crystal & space group & case & method & remark & result & experiment \\
\hline
La$_{2}$HfRh$_{4}$Pb$_{3}$ & P$\bar{4}$m2 & - & r2SCAN & - & density 10.87 g/cm³; nearest-neighbor distance averaged over all atoms 2.832 Å; cell length a 4.452 Å; lattice constant c 11.48 Å; mean radius of the first coordination shell around the lead site 2.692 Å & - \\
VReSe3Te & Pm & - & r2SCAN+D3(BJ) & - & density 7.782 g/cm³; nearest-neighbor distance averaged over all atoms 2.512 Å; cell length a 5.977 Å; unit cell dimension b 3.284 Å; lattice constant c 6.542 Å; lattice angle β of the conventional cell 90.26 deg & - \\
RhPdIn$_{2}$ & Pm$\bar{3}$m & - & r2SCAN & - & density 10.75 g/cm³; nearest-neighbor distance averaged over all atoms 2.791 Å; cell length a 6.472 Å & - \\
Ge & - & - & r2SCAN & - & density 5.276 g/cm³; nearest-neighbor distance averaged over all atoms 2.458 Å; cell length a 5.676 Å; Ge-site bond length averaged over the 4 nearest neighbours 2.458 Å & density 5.323 g/cm³ (at STP), a = 5.658 Å (diamond, table headed low temperature) \\
MnN$_{2}$Se$_{2}$ & P$\bar{3}$m1 & - & r2SCAN+rVV10 & - & density 3.735 g/cm³; nearest-neighbor distance averaged over all atoms 1.929 Å; cell length a 3.532 Å; lattice constant c 9.914 Å; Se-site bond length averaged over the 3 nearest neighbours 2.476 Å & - \\
Mg3CdS4 & P-43m & - & r2SCAN & - & density 2.800 g/cm³; nearest-neighbor distance averaged over all atoms 2.461 Å; cell length a 5.708 Å; Mg-site bond length averaged over the 4 nearest neighbours 2.449 Å & - \\
NiMo & Pm$\bar{3}$m & - & r2SCAN & - & density 9.764 g/cm³; nearest-neighbor distance averaged over all atoms 2.575 Å; cell length a 2.974 Å; Mo-site bond length averaged over the 8 nearest neighbours 2.575 Å & - \\
Rh$_{3}$Te$_{2}$ & R32 & - & r2SCAN & - & density 9.342 g/cm³; nearest-neighbor distance averaged over all atoms 2.580 Å; cell length a 6.570 Å; lattice constant c 8.043 Å; Rh-site bond length averaged over the 8 nearest neighbours 2.731 Å & - \\
Sr$_{2}$CrTaO$_{6}$ & P4/mbm & - & r2SCAN & not the ground state & density 6.782 g/cm³; nearest-neighbor distance averaged over all atoms 2.096 Å; cell length a 5.574 Å; lattice constant c 7.947 Å & - \\
LaAuSn & P6$_{3}$mc & - & PBEsol & - & density 9.966 g/cm³; nearest-neighbor distance averaged over all atoms 2.921 Å; cell length a 4.752 Å; lattice constant c 7.746 Å; Sn-site bond length averaged over the 3 nearest neighbours 2.820 Å & a = 4.738, c = 7.863 Å (LiGaGe-type hexagonal, single crystal, 296 K, single-crystal XRD) \\
Au$_{4}$Ni & I4/mmm & - & r2SCAN & - & density 17.48 g/cm³; nearest-neighbor distance averaged over all atoms 2.745 Å; cell length a 2.916 Å; lattice constant c 18.92 Å; Au-site bond length averaged over the 12 nearest neighbours 2.869 Å & - \\
Al2B2N3As & P3m1 & - & r2SCAN+rVV10 & - & density 3.057 g/cm³; nearest-neighbor distance averaged over all atoms 1.881 Å; cell length a 2.729 Å; lattice constant c 16.22 Å; mean radius of the first coordination shell around the aluminum site 2.512 Å & - \\
ordered GeMgS$_{0.5}$Te$_{1.5}$ & P4/mmm & - & r2SCAN & - & density 5.120 g/cm³; nearest-neighbor distance averaged over all atoms 2.772 Å; cell length a 4.135 Å; lattice constant c 11.55 Å; Mg-site bond length averaged over the 6 nearest neighbours 2.911 Å & - \\
Cu$_{7}$Cd & Fm$\bar{3}$m & - & r2SCAN & - & density 9.249 g/cm³; nearest-neighbor distance averaged over all atoms 2.605 Å; cell length a 7.369 Å; Cd-site bond length averaged over the 12 nearest neighbours 2.605 Å & - \\
Ag2 Al1 Te4 Zn1 & Aem2 & - & r2SCAN & - & density 5.608 g/cm³; nearest-neighbor distance averaged over all atoms 2.646 Å; cell length a 8.908 Å; unit cell dimension b 8.658 Å; lattice constant c 12.57 Å & - \\
CePt & R$\bar{3}$m & - & PBEsol & - & density 14.85 g/cm³; nearest-neighbor distance averaged over all atoms 2.900 Å; cell length a 2.900 Å; lattice constant c 15.44 Å; smallest separation between any platinum atom and another atom 2.900 Å & - \\
LiNbCoAl & F-43m & -2.4% uniaxial strain along [110] & HSE06 & - & density 6.144 g/cm³; nearest-neighbor distance averaged over all atoms 2.509 Å; shortest Co–neighbor distance in the first coordination shell 2.505 Å; maximum distance from Co to its first-shell neighbors 2.567 Å; mean transverse normal strain 0.588 % & - \\
Y$_{4}$Ag$_{3}$Cd & P4/mmm & - & r2SCAN & - & density 6.743 g/cm³; nearest-neighbor distance averaged over all atoms 3.146 Å; cell length a 3.641 Å; lattice constant c 14.71 Å; Cd-site bond length averaged over the 8 nearest neighbours 3.227 Å & - \\
MgCd3S3Se & Fmmm & - & HSE06 & - & density 5.470 g/cm³; nearest-neighbor distance averaged over all atoms 2.680 Å; cell length a 7.702 Å; unit cell dimension b 10.95 Å; lattice constant c 15.45 Å & - \\
BaSr2MgTe4 & P-1 & - & HSE06 & - & density 4.869 g/cm³; nearest-neighbor distance averaged over all atoms 3.216 Å; cell length a 9.331 Å; unit cell dimension b 9.352 Å; lattice constant c 9.349 Å & - \\
Rb$_{2}$SnClBr$_{5}$ & I4mm & - & HSE06 & - & density 3.806 g/cm³; nearest-neighbor distance averaged over all atoms 2.842 Å; cell length a 7.667 Å; lattice constant c 10.76 Å; Sn-site bond length averaged over the 6 nearest neighbours 2.584 Å & - \\
WTi$_{8}$ & I4/mmm & - & r2SCAN & - & density 6.140 g/cm³; nearest-neighbor distance averaged over all atoms 2.736 Å; cell length a 9.736 Å; lattice constant c 3.234 Å; Ti-site bond length averaged over the 8 nearest neighbours 2.823 Å & - \\
Ag2ReF6 & P-3m1 & - & PBEsol & - & density 7.319 g/cm³; nearest-neighbor distance averaged over all atoms 2.096 Å; cell length a 5.697 Å; lattice constant c 4.165 Å; Ag-site bond length averaged over the 12 nearest neighbours 2.739 Å & - \\
WRu$_{2}$Pt & Amm2 & - & r2SCAN & - & density 16.52 g/cm³; nearest-neighbor distance averaged over all atoms 2.634 Å; cell length a 3.841 Å; unit cell dimension b 7.789 Å; lattice constant c 7.806 Å; Ru-site bond length averaged over the 12 nearest neighbours 2.744 Å & - \\